orthorhombic SnSi5Ge6 (Pmm2), -0.75% uniaxial deformation along [010]
functional: SevenNet-0 (machine-learned potential)
atomic volume: 23 Å³/atom

InGaAlN3 (Cm), Cm order with 57% unlike pairs
functional: MACE-MPA-0 (machine-learned potential)
atomic volume: 13 Å³/atom

orthorhombic K2Se3 (Cmc2_1)
functional: SevenNet-l3i5 (machine-learned potential)
atomic volume: 32 Å³/atom
experiment: volume = 30.89 Å³/atom (diffraction)

tetragonal Co4Ti4Sn7 (I4/mmm)
functional: PBE
atomic volume: 18 Å³/atom